Computed values

La2TiCoO6 (space group Fm-3m), at 16 GPa | r2SCAN | density of states within about 0.2 eV of the Fermi level: 0.205 states/eV per atom | spin polarisation near the Fermi level: 99.98 % | largest spin moment on one atom: 0.947 μB [measured: La2TiCoO6 (P21/c) at ambient pressure: ordered moment 2.88 μB (for Co, 1.5 K, neutron powder diffraction)]
Heusler FeCo$_{2}$Ge | PBE | formation energy: -0.16 eV per atom [measured: formation enthalpy -46 kJ/mol (give or take 0.022, at 298 K, by direct synthesis calorimetry)]
Ga3SbAs2 (space group Imm2) | PBE0@PBE | calculated smallest direct gap: 1.332 eV
Ba2PbWO6 (space group I4/m) | PBEsol | volume: 15.8 Å³ per atom
InAlN2 (space group P3m1), -1% biaxial strain in the (0001) plane | HSE06@PBE | calculated smallest direct gap: 2.020 eV [measured: Al0.5In0.5N (alloy, wurtzite, P63mc): optical gap 2.56 eV (film, sputtered on sapphire, degenerate n-type 10^20-10^21 cm-3, Burstein-Moss shifted)]
MgHgSe2 (space group R3m) | PET-OMAD-S (machine-learned potential) | volume: 27.4 Å³ per atom
GeSi$_{7}$ (space group P$\bar{4}$3m), +2% uniaxial strain along [111] | GFN1-xTB (tight binding) | calculated band gap: 0.20 eV
TaNbS$_{4}$, free-standing 2D crystal | rSCAN | density of states within about 0.2 eV of the Fermi level: 0.715 states/eV per atom
La$_{2}$NiO$_{4}$ (space group Fmmm), +2.25% shear strain between [001] and [110] | r2SCAN | largest spin moment on one atom: 1.498 μB | energy relative to the unstrained cell: 1.554 meV/atom | shear stress: 1.651 GPa [measured: unstrained La2NiO4 (phase not stated): ordered moment 1.68 μB (for Ni, neutron diffraction)]
AgCu$_{5}$Cl$_{6}$ (space group P3m1), -1.5% uniaxial strain along [11-20] | PET-OMat-S+D3(BJ) (machine-learned potential) | volume: 19.6 Å³ per atom
Mg3ZnO4 (space group R-3m), -0.5% uniaxial strain along [11-20] | PBE | volume: 9.7 Å³ per atom
RuPdSi2 (space group Pmn21) | RPBE (remark: doubtful: it includes the strain energy of another functional's geometry) | formation energy: -0.56 eV per atom